{"formula": "hexagonal YPtNi intermetallic", "sg": "P-62m, No. 189", "xc": "TM", "calculated bandgap [eV]": 0.00}
{"formula": "NbMo3", "sg": "Fm-3m", "case": "(110) surface, 6.7 Å film", "xc": "HSE12s", "calculated bandgap [eV]": 0.00}
{"formula": "Nb2Sn3S6Se4", "sg": "Cm", "case": "sheet, 1 layer", "xc": "HISS", "calculated bandgap [eV]": 0.56}
{"formula": "orthorhombic CoCuInBi intermetallic", "sg": "Pmc21, No. 26", "case": "(010) face, t_film = 11.0 Å", "xc": "DFT-HSE06", "calculated bandgap [eV]": 0.00}
{"formula": "cubic manganese nickel telluride (MnNi3Te4)", "sg": "P-43m, No. 215", "xc": "DFT-r2SCAN", "remark": "not the ground state", "calculated bandgap [eV]": 0.00}
{"formula": "ScHfIrCo", "sg": "F-43m", "case": "(110) surface, 4.5 Å film", "xc": "DFT-PBEsol", "calculated bandgap [eV]": 0.00}
{"formula": "orthorhombic BaAu2GeS2Se2", "sg": "P21212, No. 18", "xc": "DFT-HSE06", "calculated bandgap [eV]": 1.73}
{"formula": "rhombohedral Sc4Rh2NiGa intermetallic", "sg": "R-3m, No. 166", "case": "(10-10) face, t_film = 3.9 Å", "xc": "DFT-HSE06", "calculated bandgap [eV]": 0.00}
{"formula": "tetragonal MgAu7Al2 intermetallic", "sg": "I4/mmm, No. 139", "case": "(110) face, t_film = 8.5 Å", "xc": "vdW-DF3-opt1", "calculated bandgap [eV]": 0.00}
{"formula": "cotunnite (PbCl2)", "case": "(110) face, t_film = 3.6 Å", "xc": "HSEsol", "calculated bandgap [eV]": 4.30, "experimental value": "PbCl2 (Pnma): band gap = 4.86 eV (probably a direct gap, at an unstated temperature, from optical spectra, on microcrystals embedded in NaCl)"}
{"formula": "Mg4ScRh5", "sg": "P4/mmm", "case": "(110) surface, 6.6 Å film", "xc": "DFT-HSE06", "calculated bandgap [eV]": 0.00}
{"formula": "monoclinic NaSO2(001)", "sg": "P2/c, No. 13", "case": "t_film = 8.6 Å", "xc": "DFT-PBEsol", "calculated bandgap [eV]": 0.00}
{"formula": "hexagonal magnesium zinc aluminum germanide (Mg3ZnAl3Ge2)", "sg": "P-62m, No. 189", "xc": "DFT-PBEsol", "calculated bandgap [eV]": 0.00}
{"formula": "TaNb2", "sg": "I4/mmm", "case": "(001) surface, 14.8 Å film", "xc": "rev-vdW-DF2", "calculated bandgap [eV]": 0.00}
{"formula": "CoNiGe", "sg": "P-62m", "xc": "DFT-HSE06", "calculated bandgap [eV]": 0.00}
{"formula": "monoclinic LaTaO4", "sg": "P21/c", "case": "(001) surface, 11.5 Å film", "xc": "DFT-HSE06", "calculated bandgap [eV]": 5.42}
{"formula": "tetragonal Sr3CaAg8Al8 intermetallic", "sg": "I4mm, No. 107", "xc": "DFT-HSE06", "calculated bandgap [eV]": 0.00}
{"formula": "tetragonal scandium niobium silicide (ScNb2Si2)", "sg": "P4/mbm, No. 127", "case": "(100) face, t_film = 6.9 Å", "xc": "HISS", "calculated bandgap [eV]": 0.00}
{"formula": "orthorhombic LiLa2O3H(010)", "sg": "Immm, No. 71", "case": "t_film = 5.6 Å", "xc": "N12-SX", "calculated bandgap [eV]": 2.60}
{"formula": "cubic MnAl intermetallic", "sg": "Pm-3m, No. 221", "case": "(110) face, t_film = 10.3 Å", "xc": "optB86b-vdW", "calculated bandgap [eV]": 0.00}
{"formula": "rhombohedral calcium magnesium tin oxide (CaMgSn2O6)", "sg": "R3, No. 146", "xc": "vdW-DF-C09", "calculated bandgap [eV]": 2.35}
{"formula": "tetragonal ordered AlP0.4Sb0.6(100)", "sg": "I-4m2, No. 119", "case": "t_film = 8.3 Å", "xc": "DFT-HSE06", "calculated bandgap [eV]": 1.26}
{"formula": "tetragonal HfPd4In3 intermetallic", "sg": "I4/mmm, No. 139", "case": "(100) face, t_film = 11.6 Å", "xc": "DFT-PBEsol", "calculated bandgap [eV]": 0.00}
{"formula": "Hf2Pt2GaBi", "sg": "I-42d", "case": "(110) surface, 4.5 Å film", "xc": "MS1", "calculated bandgap [eV]": 0.00}
{"formula": "orthorhombic Pb2Sn2S3Te", "sg": "Amm2, No. 38", "xc": "DFT-HSE06", "calculated bandgap [eV]": 0.57}
{"formula": "trigonal lithium thorium bromide (Li2ThBr6)", "sg": "P-31m, No. 162", "case": "two-dimensional structure, 2-layer", "xc": "rVV10", "calculated bandgap [eV]": 3.85}
{"formula": "Ag6AsPSe8", "sg": "Pm", "xc": "PBEsol+D3", "remark": "doubtful: the gap is so narrow that the bands may be crossed or inverted", "calculated bandgap [eV]": 0.09}
{"formula": "EuAu2Ge2", "sg": "I4/mmm", "case": "(100) surface, 8.8 Å film", "xc": "DFT-HSE06", "calculated bandgap [eV]": 0.00}
{"formula": "Sr3As2", "sg": "Immm", "case": "(010) surface, 8.9 Å film", "xc": "sX-LDA", "calculated bandgap [eV]": 0.34}
{"formula": "orthorhombic Y4CoNi2Ga intermetallic", "sg": "Pmm2, No. 25", "xc": "DFT-HSE06", "calculated bandgap [eV]": 0.00}
{"formula": "ScZrIn intermetallic", "case": "thin film exposing the (100) face, thickness ≈ 8 Å", "xc": "HISS+SOC", "calculated bandgap [eV]": 0.00}
{"formula": "monoclinic AlInGa6Te6S2", "sg": "Cm, No. 8", "xc": "optPBE-vdW", "calculated bandgap [eV]": 0.56}